Compound	Symmetry	Case	Theory	Remark	Result	lab value
Ti6CN2	P42/mnm	-	phonons alone in r²SCAN, at 300 K	-	r2SCAN electron mean free path at 300 K, including any spin-orbit correction 5.3 nm; electron-phonon resistivity ρ$_{e}$-ph at T = 300 K 29.05 uOhm cm	-
Ta$_{4}$BTe$_{8}$	Pbam, #55	-	r²SCAN+rVV10	-	cell volume per atom 26 A^3/atom	volume 25.30 Å³/atom (diffraction)
La2TiO5	Pnma	-	HSE06	-	formation energy from the elements -3.5 eV per atom	-
Rh$_{2}$HfSi	Cmcm, #63	-	r2SCAN	-	formation energy from the elements -1.0 eV per atom	-
wurtzite-stannite Cu$_{2}$FeSiSe$_{4}$	-	-	time-dependent r²SCAN	-	main peak position of the TDDFT energy-loss function 18.0 eV	-
BiIn4Te3	Pm-3m	spin-orbit: if heavy	the bands' velocities (r²SCAN, with PBEsol's spin-orbit correction)	-	ħω_p (r2SCAN, incl. any SOC correction) 5.71 eV	-
HoMn$_{2}$PN	Cmcm, #63	-	r2SCAN	-	intermediate-to-maximum principal plasma frequency ratio 0.97; total solar absorptance of a smooth, flat surface 54 %; daylight transmittance at a film thickness of 200 nm 0.00 %; localised surface plasmon Q factor (−ε$_{1}$/ε$_{2}$) for 555 nm light 0.00; power reflection coefficient at 555 nm 42 %; absolute reflectance anisotropy between polarizations at 555 nm 10 points	-
alpha-Si$_{3}$N$_{4}$	-	(21$\bar{3}$0) slab	r²SCAN+rVV10	may be polar	surface energy σ 3.2 J m⁻²	Si3N4 (phase not stated): mean surface energy 1.8 J/m² (clean powder surface)
YFeCo$_{3}$B	P6/mmm, #191	-	PBEsol	-	maximum current spin polarization in any direction (electron–phonon scattering only) 0.00 %; absolute value of the average spin polarisation of the phonon-limited current 0.00 %; ρ$_{el}$-ph (T = 300 K, lowest-resistivity direction) 124.83 uOhm cm	-
chalcopyrite BeGeAs$_{2}$	-	-	r2SCAN	-	r2SCAN-calculated ε$_{inf}$ 11.08	-
C40 TiSi$_{2}$	P6$_{2}$22, #180	(10$\bar{1}$1) slab	r2SCAN	-	surface energy σ 1.6 J m⁻²	-
Sr2AlNbO6	Fm-3m	-	r²SCAN+rVV10	-	bulk modulus K 189 GPa	-
Ti$_{3}$MnFe$_{2}$Co$_{2}$	R$\bar{3}$m, #166	-	r2SCAN	-	bulk modulus K 163 GPa	-
LiSn2Te3	P-3m1	-	r²SCAN+rVV10	-	cell volume per atom 29 A^3/atom	-
Ca9Bi3N2	P-3m1	(10-10) surface	r2SCAN	-	surface energy σ 0.6 J m⁻²	-
ScGe	Cmcm, #63	-	r2SCAN	-	charge-current spin polarization P$_{j}$ (majority spin positive) 0.00 %; minimum plasma frequency over all directions 2.29 eV; largest principal plasma frequency 5.79 eV; ρλ figure of merit 15.8 10⁻¹⁶ Ω m²; best-axis resistivity scaling figure of merit ρ$_{0}$ × λ 7.4 10⁻¹⁶ Ω m²; ρ × λ (worst-case axis) 50.1 10⁻¹⁶ Ω m²	-
SrI$_{2}$	Pbca, #61	-	HSE06+D3	-	formation energy from the elements -1.9 eV per atom	formation enthalpy -570 kJ/mol (298 K)
Tl$_{2}$SrO$_{4}$	Pnma, #62	-	HSE06	-	calculated direct band gap 1.24 eV	-
Cd$_{2}$ZnSe$_{2}$S	Cmc2$_{1}$, #36	temperature: 300, mass of: Cd, mass: 200.6	Boltzmann equation in r²SCAN+rVV10, with Cd's mass set to 200.6	-	directionally averaged κ$_{L}$ at 300 K from the r2SCAN phonon BTE with one element's mass altered 4.02 W m⁻¹ K⁻¹; largest eigenvalue of κ$_{lat}$ (r2SCAN, phonon BTE, T = 300 K, one element's mass altered) 4.33 W m⁻¹ K⁻¹; κ$_{lat}$ along the lowest-conductivity axis (T = 300 K, BTE, r²SCAN, mass of one atomic species changed) 3.64 W m⁻¹ K⁻¹; lattice thermal conductivity anisotropy κ$_{max}$/κ$_{min}$ at 300 K with one element's mass changed (BTE, r2SCAN) 1.19; κ$_{lat}$ (avg., isotopically pure, 300 K, r2SCAN-BTE, mass of one element modified) 4.10 W m⁻¹ K⁻¹; mean fractional linewidth ⟨Γ/ω⟩ at T = 300 K from the phonon BTE (r2SCAN, one element assigned a different mass) 1.65 %	-
Cu$_{2}$BeSiTe$_{4}$	I$\bar{4}$2m, #121	(101) slab	r²SCAN+rVV10	-	surface energy σ 0.5 J m⁻²	-
NaScHfO$_{4}$	Pmc2$_{1}$, #26	-	HSE06	-	calculated direct band gap 5.83 eV	-
Mn$_{2}$CoB$_{2}$	Cmmm, #65	-	r2SCAN	-	density 6.89 g/cm^3; decomposition energy (negative if stable) 39 meV/atom; cohesive energy (E$_{coh}$) 5.09 eV per atom; N(E$_{F}$) 0.34 per eV per atom	-
PbPr2S4	I-42d	(211) surface	r²SCAN+rVV10	-	surface energy σ 0.8 J m⁻²	-
Hf$_{4}$CuN$_{2}$	Cmcm, #63	-	HSE06	-	phonon MFP at 50% of cumulative κ$_{L}$ at 300 K from the HSE06 Boltzmann transport equation 51.3 nm; relative weight of the four-phonon channel in the scattering of phonons that carry heat, from HSE06-based Boltzmann transport at 300 K 5.9 %	-
Rb$_{2}$AlH$_{2}$F$_{3}$	Cmmm, #65	-	an optimally tuned hybrid with spin-orbit coupling	-	calculated energy band gap 8.6 eV	-
Pd$_{6}$Te	R$\bar{3}$m, #166	-	r2SCAN	-	intermediate-to-maximum principal plasma frequency ratio 1; total solar absorptance of a smooth, flat surface 35 %; daylight transmittance at a film thickness of 10 nm 27 %; localised surface plasmon Q factor (−ε$_{1}$/ε$_{2}$) for 633 nm light 0.44; power reflection coefficient at 633 nm 63 %; absolute reflectance anisotropy between polarizations at 633 nm 2 points	-
CaBe2Ge2-type SmNi2As2	-	(101) slab, without spin polarization	r2SCAN	-	work function φ 3.3 eV	-
BaTa$_{2}$O$_{6}$	Pbam, #55	-	Slack's formula on r²SCAN's elastic constants	-	κ$_{lat}$ at 300 K from Slack's equation 5.4 W m⁻¹ K⁻¹	-
BaAg$_{2}$O$_{2}$	I4$_{1}$/amd, #141	-	r2SCAN	-	net spin moment 0.0 Bohr magnetons per atom	-
Mg3Hg2Se5	I-4m2	-	a calculation of effective masses (r²SCAN on HSE06's structure, without spin-orbit coupling)	-	splitting between the spin-up and spin-down conduction band minima 0.00 eV; interband spacing to the next-higher band at the electron band edge 2.10 eV; minimum energy spacing between the highest and second-highest valence bands near the band edge 0.00 eV; hole effective mass in the lightest direction 0.60 mₑ; maximum eigenvalue of the hole effective-mass tensor 22.09 mₑ; abs(E$_{v}$↑ − E$_{v}$↓) 0.00 eV	-
Y2Ge2O7	P43212	-	r²SCAN with independent particles and HSE06's gap, at long wavelengths	-	Δn(ω→0) in the IPA 0.019; long-wavelength refractive index (IPA) 1.81	refractive index 1.84
HgZr2O5	Cmcm	-	HSE06	-	cell volume per atom 15 A^3/atom	-